Calculated properties

| compound | space group | case | functional | remark | work function [eV] | experiment |
|---|---|---|---|---|---|---|
| TiGeSi | Imm2 | (010) surface plane, 8.7 Å thick film | PBE | - | 4.23 | - |
| WSiGe | Cmmm | (010) surface, 8.0 Å film | LDA | - | 4.60 | - |
| Co3Si | P63/mmc | (0001) surface, 5.9 Å film | PBEsol | - | 5.06 | - |
| rock-salt NbC | Fm-3m | (001) surface, 6.7 Å film | LDA | - | 3.89 | NbC (Fm-3m): work function = 4.1 eV |
| AgIn | P3m1 | (11-20) surface, 8.2 Å film | PBE | - | 3.92 | - |
| TaMoS4 | Pm | sheet, 1 layer | PBE+D3(BJ) | - | 5.92 | - |
| Mo2W3Nb2 | C2/m | (100) surface plane, 14.8 Å thick film | LDA | - | 4.12 | - |
| SnTiSe2Te2 | Pm | isolated sheet, 2-layer slab | r2SCAN+D3(BJ) | doubtful | 5.48 | - |
| HfWO4 | Cmmm | (010) surface, 10.4 Å film | PBE | - | 3.27 | - |
| PbZnMnTi | Pmm2 | (110) surface plane, 7.1 Å thick film | PBE | doubtful | 4.11 | - |
| ordered TiSi0.5Ge0.5 | C2/m | (010) surface plane, 5.5 Å thick film | LDA | - | 4.07 | - |
| SnTiS4 | C2/m | isolated sheet, 2-layer slab | LDA | - | 6.52 | - |